Simulation summary

ordered CdS0.6Se0.4 (#160), +1% biaxial strain in the (0001) plane by PET-OMAD-S+D3(BJ) (machine-learned potential) -> lowest optical-branch frequency at the BZ center (negative for an imaginary mode) 22.36 cm-1
SnGeSeTe, sheet, -1.6% uniaxial strain in its plane, at right angles to a shortest lattice vector by HSE06@PBE (remark: doubtful) -> EA 3.01 eV
FNNi2 (#160) by PBE+U -> density of states N(E) averaged over approximately EF ± 0.2 eV 0.424 states/eV per atom, ⟨vF⟩ 3.053 10⁵ m/s, spin polarisation near the Fermi level -54.38 %, largest atomic spin magnetic moment 1.596 μ_B
ordered AlP0.5As0.5 (#156), +1% uniaxial strain along [11-20] by LDA -> static εr 11.0
breithauptite (NiSb) by PET-MAD-S 1.6 (machine-learned potential) -> lowest optical-branch frequency at the BZ center (negative for an imaginary mode) 128.0 cm-1
GeSi3Ti2V2 (#25), -1.5% uniaxial strain along [001] by PBEsol -> a 3.492 Å, b-axis lattice constant 4.291 Å, cell length c 7.300 Å, volumetric mass density 5.382 g/cm3, average nearest-neighbor distance ⟨dNN⟩ 2.489 Å, min. Ti–1NN distance 2.521 Å
B2 NbRu (Pm-3m) by CHGNet 0.3.0 (machine-learned potential) -> mean atomic volume 16.2 A^3/atom [experiment: volume = 16.14 Å³/atom (diffraction)]
Al2Br9Ga (#164) by PET-MAD-S 1.6 (machine-learned potential) -> ΔHf -0.89 eV/atom
IMgScSe2 (#119) by r²SCAN -> lowest optical-branch frequency at the BZ center (negative for an imaginary mode) 34.32 cm-1
In2GaAlP4 (R3m), -2.4% uniaxial strain along [11-20] by PET-MAD-S 1.6+D3(BJ) (machine-learned potential) -> energy difference ΔE with respect to the unstrained lattice 4.141 meV atom⁻¹, uniaxial stress σ (positive in tension) -2.471 GPa
Ag3In (P-3m1), +2.4% biaxial strain in the (0001) plane, other dimensions held by r²SCAN -> lowest optical-branch frequency at the BZ center (negative for an imaginary mode) 43.15 cm-1
TiZr2WSi4 (Pmm2) by PBEsol -> ΔHf -0.48 eV/atom
double perovskite Ba2CoO6W by PBEsol -> mean atomic volume 13.0 A^3/atom [experiment: volume = 13.30 Å³/atom (diffraction)]
CdMgNi4O8 (#216) by LDA -> magnetic moment 0.25 μB per atom
Cs2VMo3O12 (C2) by PBE+U -> ΔHf -2.22 eV/atom
AgAuO (#216) by LDA -> density of states N(E) averaged over approximately EF ± 0.2 eV 1.043 states/eV per atom, ⟨vF⟩ 1.413 10⁵ m/s